Computed values

| Crystal | Space group | System | Functional | Remark | Result | expt. |
|---|---|---|---|---|---|---|
| SrCd2N2 | P-3m1, trigonal | - | GGA-PBEsol | - | G_VRH 54.23 GPa; Hill Young's modulus EH 137.5 GPa; elastic constant C11 177.4 GPa; elastic constant C12 59.15 GPa; elastic constant C13 69.75 GPa; elastic constant C33 138.6 GPa | - |
| L12 Ni3Fe | Pm-3m, cubic | - | EAM (force field) | - | G_VRH 69.89 GPa; Hill Young's modulus EH 182.9 GPa; elastic constant C11 202.1 GPa; elastic constant C12 137.8 GPa; elastic constant C44 116.8 GPa; Poisson's ratio (Voigt–Reuss–Hill average) 0.308 | C11 = 250.8 GPa (rectangular parallelepiped resonance), C12 = 148 GPa (298 K), C44 = 124 GPa (298 K) |
| Mg4Be3S6Se | R3m | - | PET-OMat-S (machine-learned potential) | - | G_VRH 25.93 GPa; Hill Young's modulus EH 68.45 GPa; elastic constant C11 100.2 GPa; elastic constant C12 42.20 GPa; elastic constant C13 37.82 GPa; elastic constant C33 138.0 GPa | - |
| CoNi5 | P4/mmm, tetragonal | - | MEAM (force field) | - | G_VRH 94.10 GPa; Hill Young's modulus EH 243.1 GPa; elastic constant C11 342.5 GPa; elastic constant C12 87.07 GPa; elastic constant C13 155.1 GPa; elastic constant C33 271.3 GPa | - |
| Co2Pt2Cu3 | R3m, rhombohedral | - | MACE-MPA-0 (machine-learned potential) | - | G_VRH 69.60 GPa; Hill Young's modulus EH 184.7 GPa; elastic constant C11 317.5 GPa; elastic constant C12 142.3 GPa; elastic constant C13 101.2 GPa; elastic constant C33 284.0 GPa | - |
| Mo6SnGe | P4/mmm | - | PET-MAD-S 1.6 (machine-learned potential) | - | G_VRH 64.32 GPa; Hill Young's modulus EH 174.0 GPa; elastic constant C11 282.3 GPa; elastic constant C12 151.9 GPa; elastic constant C13 155.1 GPa; elastic constant C33 285.9 GPa | - |
| TaW5 | C2/m, monoclinic | - | PET-OMAD-S (machine-learned potential) | - | G_VRH 107.8 GPa; Hill Young's modulus EH 285.7 GPa; Poisson's ratio (Voigt–Reuss–Hill average) 0.326; isotropic aggregate VP 4.677 km/s; transverse elastic wave velocity in the polycrystal 2.378 km/s; θD^el 315.0 K | - |
| KZn4P3 | R-3m, rhombohedral | - | MACE-MPA-0 (machine-learned potential) | - | G_VRH 22.75 GPa; Hill Young's modulus EH 58.34 GPa; elastic constant C11 98.84 GPa; elastic constant C12 41.71 GPa; elastic constant C13 23.48 GPa; elastic constant C33 53.19 GPa | - |
| HfPd9Ga2 | P4/mmm | - | PET-MAD-S 1.6 (machine-learned potential) | - | G_VRH 60.52 GPa; Hill Young's modulus EH 160.4 GPa; elastic constant C11 210.5 GPa; elastic constant C12 122.2 GPa; elastic constant C13 127.6 GPa; elastic constant C33 203.1 GPa | - |
| ordered Mg0.4Hg0.6Te | I-4m2, tetragonal | - | PET-OMat-S+D3(BJ) (machine-learned potential) | - | G_VRH 11.81 GPa; Hill Young's modulus EH 32.11 GPa; elastic constant C11 59.40 GPa; elastic constant C12 22.91 GPa; elastic constant C13 33.49 GPa; elastic constant C33 44.21 GPa | - |
| TiPdGe | P-6m2 | - | PET-OMat-S (machine-learned potential) | - | G_VRH 58.03 GPa; Hill Young's modulus EH 152.9 GPa; elastic constant C11 262.5 GPa; elastic constant C12 140.2 GPa; elastic constant C13 80.73 GPa; elastic constant C33 175.9 GPa | - |
| V2AgO6 | P-1, triclinic | - | PET-OMat-S (machine-learned potential) | - | G_VRH 24.31 GPa; Hill Young's modulus EH 60.91 GPa; Poisson's ratio (Voigt–Reuss–Hill average) 0.253; isotropic aggregate VP 4.354 km/s; transverse elastic wave velocity in the polycrystal 2.505 km/s; θD^el 339.2 K | - |
| Cu4Sc4Se7S | Imm2, orthorhombic | - | PET-MAD-S 1.6 (machine-learned potential) | - | G_VRH 11.91 GPa; Hill Young's modulus EH 33.59 GPa; Poisson's ratio (Voigt–Reuss–Hill average) 0.411; isotropic aggregate VP 4.197 km/s; transverse elastic wave velocity in the polycrystal 1.635 km/s; θD^el 192.0 K | - |
| Sc2Co3Si | P63/mmc | - | PET-OMat-S (machine-learned potential) | - | G_VRH 66.70 GPa; Hill Young's modulus EH 173.9 GPa; elastic constant C11 253.9 GPa; elastic constant C12 86.48 GPa; elastic constant C13 96.95 GPa; elastic constant C33 263.3 GPa | - |
| HfSn2PtS8 | C2/m, monoclinic | - | PET-OMAD-S (machine-learned potential) | - | G_VRH 24.27 GPa; Hill Young's modulus EH 59.91 GPa; Poisson's ratio (Voigt–Reuss–Hill average) 0.234; isotropic aggregate VP 3.580 km/s; transverse elastic wave velocity in the polycrystal 2.109 km/s; θD^el 248.3 K | - |
| WIr3Ni4 | I4/mmm, tetragonal | - | MACE-MPA-0 (machine-learned potential) | - | G_VRH 114.0 GPa; Hill Young's modulus EH 300.5 GPa; elastic constant C11 406.5 GPa; elastic constant C12 231.1 GPa; elastic constant C13 217.1 GPa; elastic constant C33 344.1 GPa | - |
| Sr2ScTaO6 | P4/mmm, tetragonal | - | GGA-PBEsol | - | G_VRH 93.71 GPa; Hill Young's modulus EH 236.6 GPa; elastic constant C11 362.3 GPa; elastic constant C12 80.40 GPa; elastic constant C13 75.35 GPa | - |
| CuInCl4 | C2/m, monoclinic | - | optB88-vdW | - | G_VRH 7.72 GPa; Hill Young's modulus EH 20.97 GPa; Poisson's ratio (Voigt–Reuss–Hill average) 0.358 | - |
| Mg2Si2SbPAs2 | P1, triclinic | - | SevenNet-0 (machine-learned potential) | - | G_VRH 16.84 GPa; Hill Young's modulus EH 45.91 GPa; Poisson's ratio (Voigt–Reuss–Hill average) 0.363; isotropic aggregate VP 4.778 km/s; transverse elastic wave velocity in the polycrystal 2.215 km/s; θD^el 255.3 K | - |
| CaPt2ZnSn | P4/nmm, tetragonal | - | PET-OMat-S (machine-learned potential) | - | G_VRH 17.00 GPa; Hill Young's modulus EH 47.92 GPa; elastic constant C11 98.99 GPa; elastic constant C12 71.70 GPa; elastic constant C13 92.62 GPa; elastic constant C33 128.3 GPa | - |
| FrCrTe2 | R-3m, rhombohedral | lattice fixed to that of FrCrSe2 | r²SCAN | - | G_VRH 34.30 GPa; Hill Young's modulus EH 90.49 GPa; elastic constant C11 126.5 GPa; elastic constant C12 49.10 GPa; elastic constant C13 66.45 GPa; elastic constant C33 137.3 GPa | - |
| Mg8TiSi3O16 | Pm, monoclinic | - | rigid-ion Morse (force field) | - | G_VRH 54.91 GPa; Hill Young's modulus EH 142.5 GPa; Poisson's ratio (Voigt–Reuss–Hill average) 0.298; isotropic aggregate VP 7.726 km/s; transverse elastic wave velocity in the polycrystal 4.147 km/s; θD^el 623.3 K | - |
| ordered In0.5Ga0.5F3 | R-3, rhombohedral | - | r²SCAN | - | G_VRH 33.39 GPa; Hill Young's modulus EH 75.34 GPa; elastic constant C11 66.30 GPa; elastic constant C12 -9.44 GPa; elastic constant C13 34.30 GPa | - |
| LiCdInTe2Se | P1, triclinic | P1 ordered phase, 56% dissimilar pairs | PET-OMAD-S (machine-learned potential) | - | G_VRH 11.47 GPa; Hill Young's modulus EH 30.55 GPa; highest Γ-point phonon frequency of the simulation cell 396.9 cm^-1; energy relative to the ordered Cm structure 12.04 meV atom⁻¹; Poisson's ratio (Voigt–Reuss–Hill average) 0.332; isotropic aggregate VP 2.976 km/s | - |
| C18H14N2O2Se2 | P21/c | - | SevenNet-0+D3(BJ) (machine-learned potential) | - | G_VRH 5.96 GPa; Hill Young's modulus EH 16.08 GPa; Poisson's ratio (Voigt–Reuss–Hill average) 0.349 | - |
| La2NiZn3 | Pmm2 | - | MACE-MPA-0 (machine-learned potential) | - | G_VRH 14.36 GPa; Hill Young's modulus EH 39.27 GPa; Poisson's ratio (Voigt–Reuss–Hill average) 0.367; isotropic aggregate VP 3.217 km/s; transverse elastic wave velocity in the polycrystal 1.475 km/s; θD^el 175.7 K | - |
| TaRuNiPt | Pmmm, orthorhombic | - | SevenNet-0 (machine-learned potential) | - | G_VRH 61.47 GPa; Hill Young's modulus EH 170.6 GPa; Poisson's ratio (Voigt–Reuss–Hill average) 0.388; isotropic aggregate VP 4.672 km/s; transverse elastic wave velocity in the polycrystal 2.001 km/s; θD^el 276.2 K | - |
| Cd2LaNi | Cmcm, orthorhombic | - | PET-OMat-S (machine-learned potential) | - | G_VRH 24.61 GPa; Hill Young's modulus EH 65.68 GPa; Poisson's ratio (Voigt–Reuss–Hill average) 0.335; isotropic aggregate VP 3.534 km/s; transverse elastic wave velocity in the polycrystal 1.761 km/s; θD^el 209.6 K | - |
| BeHgSiSe4 | I-4, tetragonal | - | PET-OMAD-S (machine-learned potential) | - | G_VRH 26.10 GPa; Hill Young's modulus EH 65.42 GPa; elastic constant C11 65.88 GPa; elastic constant C12 30.22 GPa; elastic constant C13 34.22 GPa; elastic constant C33 69.43 GPa | - |
| CrMoPAs3 | Cm, monoclinic | - | PET-OMat-S (machine-learned potential) | - | G_VRH 84.25 GPa; Hill Young's modulus EH 206.5 GPa; Poisson's ratio (Voigt–Reuss–Hill average) 0.226; isotropic aggregate VP 5.756 km/s; transverse elastic wave velocity in the polycrystal 3.426 km/s; θD^el 452.3 K | - |
| CGe8Si3 | P3m1, trigonal | - | MACE-MPA-0 (machine-learned potential) | - | G_VRH 40.21 GPa; Hill Young's modulus EH 102.4 GPa; elastic constant C11 128.4 GPa; elastic constant C12 52.10 GPa; elastic constant C13 39.67 GPa; elastic constant C33 159.9 GPa | - |
| InSeBr | P63mc | - | r2SCAN+D3(BJ) | doubtful: the cell is unstable against strain in DFT | G_VRH 9.23 GPa; Hill Young's modulus EH 24.63 GPa; elastic constant C11 61.21 GPa; elastic constant C12 40.91 GPa; elastic constant C13 9.09 GPa; elastic constant C33 23.84 GPa | - |